DFT results

When In2ZrSi3O9 in P63/m is calculated with HSE, the computed minimum direct energy gap is 3.58 eV, the theoretical density is 4.16 g/cc and the energy relative to competing phases is 81 meV atom⁻¹.

When cubic intermetallic Sr2Pt in #225 is calculated with r²SCAN, the theoretical density is 6.19 g/cc, the cohesive energy is 3.80 eV per atom and the total DOS at the Fermi energy is 0.102 per eV per atom.

We ran r²SCAN on rhombohedral LiMoN2 (lithium molybdenum nitride) in #160 and found that its average volume per atom is 9.6 Å³ per atom.

When CsRb(BF4)2 in R-3m is calculated with HSE, the computed minimum direct energy gap is 10.09 eV.

We ran vdW-DF-cx on trigonal ThAl2C2 (thorium aluminum carbide) in #164 and found that its net spin moment is 0.00 μ_B/atom.

When Ti3H7 in P-3m1 is calculated with r²SCAN, the theoretical density is 3.85 g/cc, the energy relative to competing phases is 69 meV atom⁻¹, the cohesive energy is 3.46 eV per atom and the total DOS at the Fermi energy is 0.45 per eV per atom.

We ran r2SCAN+rVV10 with independent particles and HSE06's gap on Rb4Na2Zn2O5 in C2/m and found that its high-frequency dielectric constant ε∞ in the independent-particle approximation is 3.06, its Abbe number (νd) is 15.6, its difference in optical absorption threshold between polarizations is 0.76 eV, its maximum theoretical power conversion efficiency (PCE) of a solar absorber layer 500 nm thick is 4.1 % and its absorption coefficient at 589 nm is 0.00 per μm.

As measured, TiGe2 (Fddd) has a volume of 15.97 Å³/atom (diffraction). When ZrSi2-type titanium digermanide (compare: mixture) is calculated with GGA-PBEsol, the volume V from the PBE functional revised for solids (PBEsol) is 15.69 Å³ per atom and the E_form at the PBEsol level is -0.504 eV per atom.

When ZnGaON in P3m1 is calculated with r²SCAN, the average volume per atom is 11.6 Å³ per atom.

We ran r2SCAN, of the electrons alone, at long wavelengths on trigonal CaPbHgF6 (calcium lead mercury fluoride) in #156 and found that its refractive index (RI) is 1.714 and its birefringence magnitude is 0.003.

When hexagonal RbTlO(CO3) in #174 is calculated with r²SCAN, the theoretical density is 5.72 g/cc and the cohesive energy is 4.49 eV per atom.

We ran PBEsol with the coupling to phonons on Ti3NbCN3 in R3m and found that its γ is 11.07 mJ/(mol K²).

As measured, TeI (P-1) has a band gap of 1.1 eV (300 K, thermal activation). We ran HSE on α-tellurium monoiodide in #2 and found that its computed minimum direct energy gap is 1.44 eV.

When hexagonal LuAuO2 (lutetium gold oxide) in #194 is calculated with r²SCAN, the theoretical density is 10.74 g/cc, the energy relative to competing phases is 57 meV atom⁻¹ and the cohesive energy is 5.78 eV per atom.

When orthorhombic indium oxyiodide in #63 is calculated with r²SCAN, the splitting between the top two valence bands at the VBM is 0.23 eV, the minimum CB to CB+1 separation ΔE_min around the CBM is 2.06 eV, the smallest energy separation to the next band among states near the valence band maximum is 0.21 eV, the magnitude of the exchange splitting of the conduction band edge is 0.00 eV, the absolute VBM offset between spin channels is 0.00 eV and the average in-plane electron effective mass (r2SCAN) is 0.29 m₀.

When hexagonal ZnThN2 (zinc thorium nitride) in #194 is calculated with r²SCAN, the net spin moment is 0.00 μ_B/atom.

We ran r2SCAN+rVV10 on trigonal Ag2PtBr6 (silver platinum bromide) in #147 and found that its net spin moment is 0.00 μ_B/atom.

When CaHCl (P4/nmm) is measured, the density is 2.45 g/cm³ (PbClF type, 298 K). We ran r2SCAN+rVV10 on PbFCl-type calcium hydride chloride in #129 and found that its theoretical density is 2.59 g/cc, its energy relative to competing phases is -42 meV atom⁻¹ and its cohesive energy is 3.76 eV per atom.

We ran r²SCAN on tetragonal copper(I) sulfide in #96 and found that its electron effective mass m* is 0.29 m₀.

When monoclinic Rb2Na2BaP2 (rubidium sodium barium phosphide) in #11 is calculated with r2SCAN+rVV10 with independent particles and HSE06's gap, at long wavelengths, the static birefringence Δn (IPA) is 0.020 and the static refractive index in the independent-particle approximation is 2.60.

We ran r2SCAN+D4, averaged at 300 K on orthorhombic Cu3I2Cl in #44 and found that its average effective mass of holes is 1.00 m₀.

Measurements on TlInS2 (monoclinic layered, C2/c) find a smallest direct gap of 2.28 eV (300 K, optical measurements). When hexagonal thallium indium disulfide in #194 is calculated with HSE, the computed minimum direct energy gap is 1.96 eV.

When orthorhombic titanium triselenide in #59 (temperature: 600, doping: 21) is calculated with r²SCAN, the dual-sign Seebeck coefficient at 600 K is 0 μV/K.

When tetragonal Be2PdS3 (beryllium palladium sulfide) in #131 (temperature: 300, bands: hse06, carriers: holes, doping: 19) is calculated with strained cells' stresses (r2SCAN), the longitudinal elastic constant supplied to AMSET is 158 GPa.

We ran GGA-PBEsol on monoclinic TiNb3CuGe (titanium niobium copper germanide) in #5 and found that its formation enthalpy is -0.27 eV per atom.

We ran DD-r2SCANH with spin-orbit coupling on MoO3 in P31c and found that its minimum direct energy gap less the fundamental gap with the dielectric-dependent hybrid DD-r²SCANH is 0.08 eV.

We ran PBEsol with the coupling to phonons on Sc2Tl2C in P-3m1 and found that its γ is 7.55 mJ/(mol K²).

When orthorhombic GaSnO(BO3) in #26 is calculated with r2SCAN+rVV10, the average volume per atom is 12.1 Å³ per atom.

When orthorhombic Bi4ZrTi2O12 (bismuth zirconium titanium oxide) in #41 is calculated with r²SCAN, the average volume per atom is 13.6 Å³ per atom.

We ran r2SCAN, from the Fermi surface on monoclinic Ni2GeP5 in #12 and found that its mean plasma frequency is 2.53 eV.

When rhombohedral Na8Pd3As (sodium palladium arsenide) in #160 is calculated with r2SCAN, from the optical spectrum, the intraband plasma energy ħω_p is 2.63 eV.

When tetragonal BaCu2Sb2 (barium copper antimonide) in #129 is calculated with r2SCAN+rVV10, the width of the hyperbolic energy window is 0.23 eV, the chroma C* is 10, the CIELAB L* is 69, the CIELAB red–green component is -2, the CIELAB yellow-blue coordinate b* is -10 and the lowest of the three principal plasma energies is 2.42 eV.